Simulation summary

At the PBE level, Y2CN3Br (Cmmm) shows a length of lattice vector a of 9.269 angstrom, a unit-cell edge length b of 13.17 angstrom and a cell parameter along the c axis of 3.747 angstrom. At the PBE level, Sc₂AlN₃ (P2/m) shows a length of lattice vector a of 5.400 angstrom, a unit-cell edge length b of 3.106 angstrom and a cell parameter along the c axis of 7.606 angstrom. At the PBEsol level, ZrP2 (Pnma) shows a length of lattice vector a of 6.413 angstrom, a unit-cell edge length b of 3.479 angstrom, a cell parameter along the c axis of 8.723 angstrom, a density of 5.229 g/cm3, an avg. NN distance r_NN of 2.580 angstrom and a shortest interatomic distance of 2.367 angstrom. As measured, it has a = 6.505, b = 3.517, c = 8.757 Å (diffraction, on the paper's own axes) and a density of 5.098 g/cm³ (X-ray). According to PBE, MnCo₂Au (Pmm2) has a length of lattice vector a of 2.999 angstrom, a unit-cell edge length b of 3.068 angstrom, a cell parameter along the c axis of 5.867 angstrom, a density of 11.37 g/cm3, an avg. NN distance r_NN of 2.519 angstrom and a shortest interatomic distance of 2.421 angstrom. According to r2SCAN, a substitutional nitrogen impurity at the oxygen site (N_O) (site 3 of 6) in TaVO₅ (Pmm2) (5% N substitution) has a length of lattice vector a of 3.723 angstrom, a unit-cell edge length b of 12.50 angstrom, a cell parameter along the c axis of 3.907 angstrom, an avg. dopant–NN distance of 1.690 angstrom and a lattice volume change on a per-atom basis of 0.188 %. At the PBE level, iridium ditelluride (P3̄m1) shows a length of lattice vector a of 3.984 angstrom, a cell parameter along the c axis of 5.534 angstrom, a density of 9.767 g/cm3, an avg. NN distance r_NN of 2.676 angstrom and a shortest interatomic distance of 2.676 angstrom. As measured, it has a = 3.93, c = 5.393 Å (CdI2 type) and a density of 10.3 g/cm³ (X-ray density). According to PBEsol, a (100)-oriented film of Mg₄ZnO₅ (film thickness ~13 Å, {211}-oriented with respect to the parent cubic axes) has a length of lattice vector a of 2.990 angstrom, a unit-cell edge length b of 7.314 angstrom, an avg. NN distance r_NN of 2.000 angstrom and a separation of the outermost nuclei along the surface normal of 11.94 angstrom. According to PBEsol, WTaSeTe₃ (Pm) has a length of lattice vector a of 6.301 angstrom, a unit-cell edge length b of 3.426 angstrom, a cell parameter along the c axis of 13.34 angstrom, a density of 9.537 g/cm3, an avg. NN distance r_NN of 2.693 angstrom and a ∠(a, c) of the conventional cell of 90.58 degrees. According to PBEsol, wurtzite cadmium telluride has a length of lattice vector a of 4.592 angstrom and a cell parameter along the c axis of 7.530 angstrom. When CdTe (P63mc) is measured, a = 4.57, c = 7.47 Å (hexagonal). According to PBEsol, a substitutional copper impurity at the ruthenium site (CuRu) (site 2 of 2) in NbRu₃ (P4/mmm) (-1.6% equibiaxial strain parallel to (001), Cu doping level 8.33%) has a length of lattice vector a of 3.788 angstrom, a cell parameter along the c axis of 3.899 angstrom, an average nearest-neighbor distance at the 12-coordinate dopant site of 2.706 angstrom and a lattice volume change on a per-atom basis of -0.577 %. According to PBEsol, a substitutional titanium impurity at the indium site (TiIn) (site 4 of 6) in In₆AlP₃Sb₄ (Cm) (1/18 substitution) has a length of lattice vector a of 7.562 angstrom, a unit-cell edge length b of 4.361 angstrom, a cell parameter along the c axis of 25.16 angstrom, an average nearest-neighbor distance at the 4-coordinate dopant site of 2.524 angstrom and a lattice volume change on a per-atom basis of -0.809 %. At the PBE level, a substitutional indium impurity at the silicon site (InSi) in willemite-II silicon nitride (1/12 substitution) shows a length of lattice vector a of 6.591 angstrom, an average nearest-neighbor distance at the 4-coordinate dopant site of 2.083 angstrom and a lattice volume change on a per-atom basis of 4.796 %. At the PBEsol level, a substitutional cadmium impurity at the lithium site (Cd_Li) in LiMgVO₄ (Cmcm) (1/4 substitution) shows a length of lattice vector a of 5.615 angstrom, a unit-cell edge length b of 8.716 angstrom, a cell parameter along the c axis of 6.344 angstrom, an average nearest-neighbor distance at the 4-coordinate dopant site of 2.197 angstrom and a lattice volume change on a per-atom basis of 3.663 %. At the PBEsol level, TaMoCo₄ (F4̄3m) shows a length of lattice vector a of 6.581 angstrom. At the PBE level, a substitutional oxygen impurity at the nitrogen site (ON) in In₃NPAs (P3m1) (1/4 substitution) shows a length of lattice vector a of 4.118 angstrom, a cell parameter along the c axis of 9.941 angstrom, an average nearest-neighbor distance at the 4-coordinate dopant site of 2.570 angstrom and a lattice volume change on a per-atom basis of 3.046 %. According to PBE, Se substituting for S in ZrSiS (P4/nmm) (1 in 8) has a length of lattice vector a of 3.567 angstrom, a cell parameter along the c axis of 8.182 angstrom, an average nearest-neighbor distance at the 5-coordinate dopant site of 2.761 angstrom and a lattice volume change on a per-atom basis of 1.188 %. At the r2SCAN level, MgCdS₂O₈ (Amm2) shows a length of lattice vector a of 6.550 angstrom, a unit-cell edge length b of 6.555 angstrom and a cell parameter along the c axis of 6.568 angstrom. According to PBE, Ag substituting for Au in Au (Fm-3m) (1 in 27) has a length of lattice vector a of 4.154 angstrom, an average nearest-neighbor distance at the 12-coordinate dopant site of 2.930 angstrom and a lattice volume change on a per-atom basis of -0.081 %. At the PBEsol level, Sc3In2N5 (R-3m) shows a length of lattice vector a of 3.222 angstrom and a cell parameter along the c axis of 39.18 angstrom. According to PBE, YSc₂In₂N₅ (Imm2) has a length of lattice vector a of 3.316 angstrom, a unit-cell edge length b of 4.702 angstrom, a cell parameter along the c axis of 16.41 angstrom, a density of 6.212 g/cm3, an avg. NN distance r_NN of 2.295 angstrom and a shortest interatomic distance of 2.231 angstrom. According to r2SCAN, Nb2C (Pnma) has a length of lattice vector a of 10.96 angstrom, a unit-cell edge length b of 3.094 angstrom and a cell parameter along the c axis of 4.975 angstrom. At the PBE+D3(BJ) level, a substitutional tin impurity at the antimony site (SnSb) (site 2 of 4) in Sb₄S₅Se (P1) (1/12 substitution) shows a length of lattice vector a of 3.901 angstrom, a unit-cell edge length b of 6.749 angstrom, a cell parameter along the c axis of 9.361 angstrom, an average nearest-neighbor distance at the 6-coordinate dopant site of 2.792 angstrom and a lattice volume change on a per-atom basis of -0.492 %. According to PBE, magnesium oxide (Fm3̄m) has a length of lattice vector a of 4.250 angstrom, a density of 3.488 g/cm3, an avg. NN distance r_NN of 2.125 angstrom and an average distance from Mg to its 6 nearest neighbors of 2.125 angstrom. In the lab, it shows a = 4.21 Å (NaCl type, 273 K, regression of lattice parameter data, value at 0 C) and a density of 3.58 g/cm³ (magnesia). According to PBE+D3(BJ), Zr2Sn2S3Se5 (P1) has a length of lattice vector a of 3.739 angstrom, a unit-cell edge length b of 6.470 angstrom and a cell parameter along the c axis of 12.48 angstrom. At the PBE level, a substitutional fluorine impurity at the oxygen site (FO) (site 3 of 5) in In₂PO₅ (P1̄) (1/20 substitution) shows a length of lattice vector a of 5.405 angstrom, a unit-cell edge length b of 6.590 angstrom, a cell parameter along the c axis of 7.199 angstrom, an avg. dopant–NN distance of 1.641 angstrom and a lattice volume change on a per-atom basis of 6.041 %. At the PBEsol level, Ni substituting for Mn in MnZn (Pm-3m) (12.5% Ni) shows a length of lattice vector a of 2.922 angstrom, an average nearest-neighbor distance at the 8-coordinate dopant site of 2.494 angstrom and a lattice volume change on a per-atom basis of -1.412 %. At the PBEsol level, a substitutional aluminum impurity at the tin site (AlSn) (site 6 of 7) in Sn₇Si₅ (P3m1) (4.76% Al substitution) shows a length of lattice vector a of 4.218 angstrom, a cell parameter along the c axis of 21.52 angstrom, an average nearest-neighbor distance at the 4-coordinate dopant site of 2.603 angstrom and a lattice volume change on a per-atom basis of -1.161 %. At the PBEsol level, silicon carbide (I4/mmm) (with +2% equibiaxial strain applied parallel to (001)) shows a length of lattice vector a of 2.912 angstrom and a cell parameter along the c axis of 3.989 angstrom. At the PBE level, a substitutional antimony impurity at the phosphorus site (SbP) in zincblende gallium phosphide (1/16 substitution) shows a length of lattice vector a of 5.548 angstrom, an average nearest-neighbor distance at the 4-coordinate dopant site of 2.592 angstrom and a lattice volume change on a per-atom basis of 2.358 %. At the r2SCAN level, CaF2 (Fm-3m) shows a length of lattice vector a of 5.451 angstrom. Measurements on it find a = 5.46 Å (fluorite, 298 K). At the PBE level, ilmenite-type zinc metagermanate shows a length of lattice vector a of 5.042 angstrom, a cell parameter along the c axis of 14.06 angstrom, a density of 5.989 g/cm3, an avg. NN distance r_NN of 1.928 angstrom and an average distance from Ge to its 6 nearest neighbors of 1.932 angstrom. Experiment gives ZnGeO3 (R-3) a = 4.957, c = 13.86 Å (ilmenite type, high-pressure phase). At the PBE level, HfTiSi₂ (Pmn2₁) shows a length of lattice vector a of 3.716 angstrom, a unit-cell edge length b of 6.716 angstrom, a cell parameter along the c axis of 5.143 angstrom, a density of 7.311 g/cm3, an avg. NN distance r_NN of 2.534 angstrom and a shortest interatomic distance of 2.437 angstrom.